At the HSE06 level, beta-Y2Si2O7 (space group C2/m, no. 12) (temperature: 300) shows a HSE06 BTE lattice thermal conductivity κL in the best-conducting direction at 300 K of 11.45 W/(m·K), a directionally averaged lattice thermal conductivity κL of the isotopically pure crystal at 300 K from the HSE06 phonon BTE of 9.43 W/(m·K), a relative weight of the four-phonon channel in the scattering of phonons that carry heat, from HSE06-based Boltzmann transport at 300 K of 12.7 %, a mean free path above which phonons carry half of the heat at 300 K (Boltzmann transport, HSE06) of 51.4 nm, a κph(300 K) along a from HSE06 Boltzmann transport calculations of 11.41 W/(m·K) and a HSE06-BTE κl ∥ b at 300 K of 7.25 W/(m·K). Measurements on it find a thermal conductivity of 6.5 W/(m K) (polycrystal, 295 K, TDTR on single grains). According to HSE06, zinc-blende GaAs (space group F-43m) has a HSE06 BTE lattice thermal conductivity κL in the best-conducting direction at 300 K of 45.09 W/(m·K). According to HSE06, WTe9O30 (space group R-3, no. 148) (temperature: 300) has a HSE06 BTE lattice thermal conductivity κL in the best-conducting direction at 300 K of 43.20 W/(m·K), a directionally averaged lattice thermal conductivity κL of the isotopically pure crystal at 300 K from the HSE06 phonon BTE of 34.82 W/(m·K), a relative weight of the four-phonon channel in the scattering of phonons that carry heat, from HSE06-based Boltzmann transport at 300 K of 2.0 %, a mean free path above which phonons carry half of the heat at 300 K (Boltzmann transport, HSE06) of 99.5 nm, a κph(300 K) along a from HSE06 Boltzmann transport calculations of 29.51 W/(m·K) and a HSE06-BTE κl ∥ b at 300 K of 29.51 W/(m·K). At the HSE06 level, Be7SiN6 (space group Pmm2) (temperature: 300) shows a HSE06 BTE lattice thermal conductivity κL in the best-conducting direction at 300 K of 60.15 W/(m·K), a directionally averaged lattice thermal conductivity κL of the isotopically pure crystal at 300 K from the HSE06 phonon BTE of 43.81 W/(m·K), a relative weight of the four-phonon channel in the scattering of phonons that carry heat, from HSE06-based Boltzmann transport at 300 K of 4.0 %, a mean free path above which phonons carry half of the heat at 300 K (Boltzmann transport, HSE06) of 57.9 nm, a κph(300 K) along a from HSE06 Boltzmann transport calculations of 60.15 W/(m·K) and a HSE06-BTE κl ∥ b at 300 K of 40.03 W/(m·K). At the HSE06 level, InGa5N6 (space group P-4m2, no. 115) (temperature: 300) shows a HSE06 BTE lattice thermal conductivity κL in the best-conducting direction at 300 K of 114.67 W/(m·K), a directionally averaged lattice thermal conductivity κL of the isotopically pure crystal at 300 K from the HSE06 phonon BTE of 114.12 W/(m·K), a relative weight of the four-phonon channel in the scattering of phonons that carry heat, from HSE06-based Boltzmann transport at 300 K of 4.5 %, a mean free path above which phonons carry half of the heat at 300 K (Boltzmann transport, HSE06) of 150.9 nm, a κph(300 K) along a from HSE06 Boltzmann transport calculations of 114.67 W/(m·K) and a HSE06-BTE κl ∥ b at 300 K of 114.67 W/(m·K). At the HSE06 level, CuAu-ordered GaAs0.5P0.5 shows a HSE06 BTE lattice thermal conductivity κL in the best-conducting direction at 300 K of 48.52 W/(m·K). According to HSE06, Li2CaO2 (space group P-3m1, no. 164) (temperature: 300) has a HSE06 BTE lattice thermal conductivity κL in the best-conducting direction at 300 K of 8.70 W/(m·K), a directionally averaged lattice thermal conductivity κL of the isotopically pure crystal at 300 K from the HSE06 phonon BTE of 8.51 W/(m·K), a relative weight of the four-phonon channel in the scattering of phonons that carry heat, from HSE06-based Boltzmann transport at 300 K of 7.9 %, a mean free path above which phonons carry half of the heat at 300 K (Boltzmann transport, HSE06) of 22.0 nm, a κph(300 K) along a from HSE06 Boltzmann transport calculations of 8.70 W/(m·K) and a HSE06-BTE κl ∥ b at 300 K of 8.70 W/(m·K). At the HSE06 level, Li2MgCrRe2B6P12 (space group Cm, no. 8) (temperature: 300) shows a HSE06 BTE lattice thermal conductivity κL in the best-conducting direction at 300 K of 15.86 W/(m·K), a directionally averaged lattice thermal conductivity κL of the isotopically pure crystal at 300 K from the HSE06 phonon BTE of 11.63 W/(m·K), a relative weight of the four-phonon channel in the scattering of phonons that carry heat, from HSE06-based Boltzmann transport at 300 K of 8.1 %, a mean free path above which phonons carry half of the heat at 300 K (Boltzmann transport, HSE06) of 57.1 nm, a κph(300 K) along a from HSE06 Boltzmann transport calculations of 15.86 W/(m·K) and a HSE06-BTE κl ∥ b at 300 K of 15.35 W/(m·K). At the HSE06 level, Be2SiO4 (space group I-42d, no. 122) (temperature: 300) shows a HSE06 BTE lattice thermal conductivity κL in the best-conducting direction at 300 K of 85.29 W/(m·K), a directionally averaged lattice thermal conductivity κL of the isotopically pure crystal at 300 K from the HSE06 phonon BTE of 85.80 W/(m·K), a relative weight of the four-phonon channel in the scattering of phonons that carry heat, from HSE06-based Boltzmann transport at 300 K of 2.1 %, a mean free path above which phonons carry half of the heat at 300 K (Boltzmann transport, HSE06) of 124.3 nm, a κph(300 K) along a from HSE06 Boltzmann transport calculations of 85.29 W/(m·K) and a HSE06-BTE κl ∥ b at 300 K of 85.29 W/(m·K). At the HSE06 level, rutile SnO2 (space group P42/mnm) (temperature: 300) shows a HSE06 BTE lattice thermal conductivity κL in the best-conducting direction at 300 K of 61.30 W/(m·K), a directionally averaged lattice thermal conductivity κL of the isotopically pure crystal at 300 K from the HSE06 phonon BTE of 49.55 W/(m·K), a relative weight of the four-phonon channel in the scattering of phonons that carry heat, from HSE06-based Boltzmann transport at 300 K of 3.3 %, a mean free path above which phonons carry half of the heat at 300 K (Boltzmann transport, HSE06) of 83.8 nm, a κph(300 K) along a from HSE06 Boltzmann transport calculations of 39.73 W/(m·K) and a HSE06-BTE κl ∥ b at 300 K of 39.73 W/(m·K). When it is measured, the thermal conductivity is 55 W/(m K) (rutile, in the basal plane). At the HSE06 level, Ba2WO5 (space group Pnma, no. 62) (temperature: 300) shows a HSE06 BTE lattice thermal conductivity κL in the best-conducting direction at 300 K of 2.11 W/(m·K), a directionally averaged lattice thermal conductivity κL of the isotopically pure crystal at 300 K from the HSE06 phonon BTE of 1.34 W/(m·K), a relative weight of the four-phonon channel in the scattering of phonons that carry heat, from HSE06-based Boltzmann transport at 300 K of 10.7 %, a mean free path above which phonons carry half of the heat at 300 K (Boltzmann transport, HSE06) of 2.8 nm, a κph(300 K) along a from HSE06 Boltzmann transport calculations of 0.99 W/(m·K) and a HSE06-BTE κl ∥ b at 300 K of 2.11 W/(m·K). At the HSE06 level, MgAl2SiP4 (space group I-4) (temperature: 300) shows a HSE06 BTE lattice thermal conductivity κL in the best-conducting direction at 300 K of 46.19 W/(m·K), a directionally averaged lattice thermal conductivity κL of the isotopically pure crystal at 300 K from the HSE06 phonon BTE of 45.08 W/(m·K), a relative weight of the four-phonon channel in the scattering of phonons that carry heat, from HSE06-based Boltzmann transport at 300 K of 6.8 %, a mean free path above which phonons carry half of the heat at 300 K (Boltzmann transport, HSE06) of 241.5 nm, a κph(300 K) along a from HSE06 Boltzmann transport calculations of 46.19 W/(m·K) and a HSE06-BTE κl ∥ b at 300 K of 46.19 W/(m·K). According to HSE06, Hf2ZrO3 (space group P-62m, no. 189) (temperature: 300) has a HSE06 BTE lattice thermal conductivity κL in the best-conducting direction at 300 K of 31.01 W/(m·K), a directionally averaged lattice thermal conductivity κL of the isotopically pure crystal at 300 K from the HSE06 phonon BTE of 30.51 W/(m·K), a relative weight of the four-phonon channel in the scattering of phonons that carry heat, from HSE06-based Boltzmann transport at 300 K of 3.0 %, a mean free path above which phonons carry half of the heat at 300 K (Boltzmann transport, HSE06) of 82.8 nm, a κph(300 K) along a from HSE06 Boltzmann transport calculations of 27.98 W/(m·K) and a HSE06-BTE κl ∥ b at 300 K of 27.98 W/(m·K). According to HSE06, SiTe2O8 (space group C2, no. 5) has a HSE06 BTE lattice thermal conductivity κL in the best-conducting direction at 300 K of 24.84 W/(m·K). According to HSE06, W2Be2C3 (space group P6_3/mmc, no. 194) (temperature: 300) (remark: without scattering by electrons; metallic, and in good metals electrons carry most of the heat; the lattice part leaves out scattering by electrons, so may be too high) has a HSE06 BTE lattice thermal conductivity κL in the best-conducting direction at 300 K of 137.81 W/(m·K), a directionally averaged lattice thermal conductivity κL of the isotopically pure crystal at 300 K from the HSE06 phonon BTE of 118.27 W/(m·K), a κph(300 K) along a from HSE06 Boltzmann transport calculations of 137.81 W/(m·K), a HSE06-BTE κl ∥ b at 300 K of 137.81 W/(m·K) and a component of the lattice thermal conductivity tensor along c at 300 K (DFT-HSE06, BTE) of 41.33 W/(m·K). According to HSE06, AgZn2AlSe4 (space group I-42m, no. 121) has a HSE06 BTE lattice thermal conductivity κL in the best-conducting direction at 300 K of 3.71 W/(m·K). At the HSE06 level, MgSi10C10 (space group P3m1, no. 156) (temperature: 300) shows a HSE06 BTE lattice thermal conductivity κL in the best-conducting direction at 300 K of 148.96 W/(m·K), a directionally averaged lattice thermal conductivity κL of the isotopically pure crystal at 300 K from the HSE06 phonon BTE of 136.23 W/(m·K), a relative weight of the four-phonon channel in the scattering of phonons that carry heat, from HSE06-based Boltzmann transport at 300 K of 4.1 %, a mean free path above which phonons carry half of the heat at 300 K (Boltzmann transport, HSE06) of 99.2 nm, a κph(300 K) along a from HSE06 Boltzmann transport calculations of 148.96 W/(m·K) and a HSE06-BTE κl ∥ b at 300 K of 148.96 W/(m·K). According to HSE06, KCuO2 (space group Cmcm, no. 63) (temperature: 300) has a HSE06 BTE lattice thermal conductivity κL in the best-conducting direction at 300 K of 14.91 W/(m·K), a directionally averaged lattice thermal conductivity κL of the isotopically pure crystal at 300 K from the HSE06 phonon BTE of 6.62 W/(m·K), a relative weight of the four-phonon channel in the scattering of phonons that carry heat, from HSE06-based Boltzmann transport at 300 K of 15.9 %, a mean free path above which phonons carry half of the heat at 300 K (Boltzmann transport, HSE06) of 8.1 nm, a κph(300 K) along a from HSE06 Boltzmann transport calculations of 1.80 W/(m·K) and a HSE06-BTE κl ∥ b at 300 K of 2.87 W/(m·K). According to HSE06, orthorhombic LaScO3 (space group Pnma, no. 62) (temperature: 300) has a HSE06 BTE lattice thermal conductivity κL in the best-conducting direction at 300 K of 5.66 W/(m·K), a directionally averaged lattice thermal conductivity κL of the isotopically pure crystal at 300 K from the HSE06 phonon BTE of 5.19 W/(m·K), a relative weight of the four-phonon channel in the scattering of phonons that carry heat, from HSE06-based Boltzmann transport at 300 K of 8.0 %, a mean free path above which phonons carry half of the heat at 300 K (Boltzmann transport, HSE06) of 78.8 nm, a κph(300 K) along a from HSE06 Boltzmann transport calculations of 4.61 W/(m·K) and a HSE06-BTE κl ∥ b at 300 K of 5.28 W/(m·K). At the HSE06 level, CaBeF4 (space group I4_1/a, no. 88) (temperature: 300) shows a HSE06 BTE lattice thermal conductivity κL in the best-conducting direction at 300 K of 4.72 W/(m·K), a directionally averaged lattice thermal conductivity κL of the isotopically pure crystal at 300 K from the HSE06 phonon BTE of 4.15 W/(m·K), a relative weight of the four-phonon channel in the scattering of phonons that carry heat, from HSE06-based Boltzmann transport at 300 K of 8.9 %, a mean free path above which phonons carry half of the heat at 300 K (Boltzmann transport, HSE06) of 8.5 nm, a κph(300 K) along a from HSE06 Boltzmann transport calculations of 4.72 W/(m·K) and a HSE06-BTE κl ∥ b at 300 K of 4.72 W/(m·K). According to HSE06, SnTa4O11 (space group P2/c) (temperature: 300) has a HSE06 BTE lattice thermal conductivity κL in the best-conducting direction at 300 K of 5.11 W/(m·K), a directionally averaged lattice thermal conductivity κL of the isotopically pure crystal at 300 K from the HSE06 phonon BTE of 3.72 W/(m·K), a relative weight of the four-phonon channel in the scattering of phonons that carry heat, from HSE06-based Boltzmann transport at 300 K of 12.5 %, a mean free path above which phonons carry half of the heat at 300 K (Boltzmann transport, HSE06) of 18.7 nm, a κph(300 K) along a from HSE06 Boltzmann transport calculations of 2.97 W/(m·K) and a HSE06-BTE κl ∥ b at 300 K of 3.19 W/(m·K). At the HSE06 level, HfSnO4 (space group P2/c) (temperature: 300) shows a HSE06 BTE lattice thermal conductivity κL in the best-conducting direction at 300 K of 18.78 W/(m·K), a directionally averaged lattice thermal conductivity κL of the isotopically pure crystal at 300 K from the HSE06 phonon BTE of 16.72 W/(m·K), a relative weight of the four-phonon channel in the scattering of phonons that carry heat, from HSE06-based Boltzmann transport at 300 K of 2.7 %, a mean free path above which phonons carry half of the heat at 300 K (Boltzmann transport, HSE06) of 78.4 nm, a κph(300 K) along a from HSE06 Boltzmann transport calculations of 17.55 W/(m·K) and a HSE06-BTE κl ∥ b at 300 K of 13.51 W/(m·K). According to HSE06, AgInSi2As4 (space group I-4, no. 82) (temperature: 300, grain: 50) has a HSE06 BTE lattice thermal conductivity κL in the best-conducting direction at 300 K of 8.06 W/(m·K), a directionally averaged lattice thermal conductivity κL of the isotopically pure crystal at 300 K from the HSE06 phonon BTE of 7.62 W/(m·K), a relative weight of the four-phonon channel in the scattering of phonons that carry heat, from HSE06-based Boltzmann transport at 300 K of 14.7 %, a mean free path above which phonons carry half of the heat at 300 K (Boltzmann transport, HSE06) of 189.5 nm, a κph(300 K) along a from HSE06 Boltzmann transport calculations of 8.06 W/(m·K) and a HSE06-BTE κl ∥ b at 300 K of 8.06 W/(m·K). According to HSE06, ilmenite-type MgGeO3 (space group R-3) (temperature: 300, grain: 20) has a HSE06 BTE lattice thermal conductivity κL in the best-conducting direction at 300 K of 17.47 W/(m·K), a directionally averaged lattice thermal conductivity κL of the isotopically pure crystal at 300 K from the HSE06 phonon BTE of 16.74 W/(m·K), a relative weight of the four-phonon channel in the scattering of phonons that carry heat, from HSE06-based Boltzmann transport at 300 K of 3.1 %, a mean free path above which phonons carry half of the heat at 300 K (Boltzmann transport, HSE06) of 62.8 nm, a κph(300 K) along a from HSE06 Boltzmann transport calculations of 17.47 W/(m·K) and a HSE06-BTE κl ∥ b at 300 K of 17.47 W/(m·K).